{"compound": "BaS₃V", "space_group": "Pm-3m", "system": "P = 6 GPa", "experiment": "BaS3V (P63/mmc) at ambient pressure: volume 22.06 Å³/atom (diffraction)", "method": "DFT-r2SCAN", "remark": "doubtful", "volume [Å3/atom]": 20.0}
{"compound": "Au₇Zr", "space_group": "Fm-3m", "method": "DFT-PBEsol", "volume [Å3/atom]": 17.6}
{"compound": "AlLaLiY", "space_group": "P4mm", "method": "DFT-PBEsol", "volume [Å3/atom]": 25.5}
{"compound": "Al₃C₂HfN₂", "space_group": "C2/m", "method": "PET-OMat-S (machine-learned potential)", "remark": "without LO-TO splitting", "maximum zone-center phonon frequency (no LO-TO splitting) [1/cm]": 714}
{"compound": "Y2C3N6", "space_group": "C2/m", "system": "-1% uniaxial strain along [010]", "method": "DFT-PBEsol", "CBM effective mass [m_0]": 0.78}
{"compound": "CoO₆PPb₂", "space_group": "Fm-3m", "method": "DFT-r2SCAN", "spin polarisation near the Fermi level [%]": -94.33, "highest spin moment of any atom [Bohr magnetons]": 2.883}
{"compound": "CdCu₂PbTe₄", "space_group": "I-42m", "method": "AM05", "electronic density of states near the Fermi level (within about 0.2 eV) [states/eV per atom]": 0.275}
{"compound": "Ta2NbW8", "space_group": "C2/m", "system": "at 6 GPa", "method": "MS-PBEl", "electronic density of states near the Fermi level (within about 0.4 eV) [states/eV per atom]": 0.409}